Calculated properties

* wolframite-type GaTaO4 (P2/c): PBEsol density 8.183 g/cm³, mean distance to the nearest neighbour 1.933 Å, lattice constant a 4.600 Å, lattice constant b 5.582 Å, lattice constant c 4.973 Å, β of the conventional cell 90.49 ° [expt.: a = 4.594, b = 5.572, c = 4.968 Å (powder XRD, on the paper's own axes)]
* LuBr2 (Fm-3m): PBEsol density 7.108 g/cm³, mean distance to the nearest neighbour 2.939 Å, lattice constant a 6.788 Å, mean distance from the Br site to its 4 nearest neighbours 2.939 Å
* Nb3O7F (Cmmm, orthorhombic): PBE density 5.026 g/cm³, mean distance to the nearest neighbour 1.979 Å, lattice constant a 6.505 Å, lattice constant b 10.78 Å, lattice constant c 3.862 Å, mean distance from the Nb site to its first shell of neighbours 2.030 Å [expt.: density = 4.37 g/cm³ (orthorhombic, calculated from X-ray cell), a = 20.693, b = 3.839, c = 3.938 Å (powder X-ray diffraction, on the paper's own axes)]
* CoAl7 (P-6m2, hexagonal): PBEsol density 3.390 g/cm³, mean distance to the nearest neighbour 2.667 Å, lattice constant a 2.822 Å, lattice constant c 17.60 Å, mean distance from the Co site to its 6 nearest neighbours 2.410 Å